Q: What does r²SCAN+rVV10 give for monoclinic ScBiO3 in C2/c, no. 15?
A: The volume is 13.6 Å³ per atom.
As measured, ScBiO3 (C2) has a volume of 13.73 Å³/atom (diffraction).

Q: What does r2SCAN give for hexagonal ReBa3N3 in P6_3/m, no. 176?
A: The volume is 23.8 Å³ per atom.

Task: estimate the optB86b-vdW result for Pb2IBrF2 in P4/nmm.
Answer: volume 24.4 Å³ per atom

Task: estimate the r2SCAN result for tetragonal Zr3ScSb2 in P4mm, no. 99.
Answer: volume 22.9 Å³ per atom

Q: What does r²SCAN0 give for trigonal VCa17Ba9O27 in P3m1, no. 156?
A: The volume is 15.7 Å³ per atom.

Q: What does r²SCAN+rVV10 give for Hf3Ni4As4 in Pm?
A: The volume is 15.6 Å³ per atom.

Q: What does r²SCANh give for Sb3AsTe6 in P21/m?
A: The volume is 35.2 Å³ per atom.

Q: What does r²SCAN+U give for rhombohedral WCaF6 in R-3, no. 148?
A: The volume is 16.6 Å³ per atom.

Q: What does r²SCAN+rVV10 give for orthorhombic Ba11Sb10 in Immm, no. 71?
A: The volume is 39.2 Å³ per atom.
As measured, it has a volume of 38.60 Å³/atom (diffraction).

Task: estimate the r2SCAN result for tetragonal AgNbZr in P4/nmm, no. 129.
Answer: volume 19.2 Å³ per atom

Q: What does vdW-DF3-opt2 give for HoOF in R-3m?
A: The volume is 12.8 Å³ per atom.

Task: estimate the r2SCAN result for LaZnGa in P63/mmc.
Answer: volume 23.5 Å³ per atom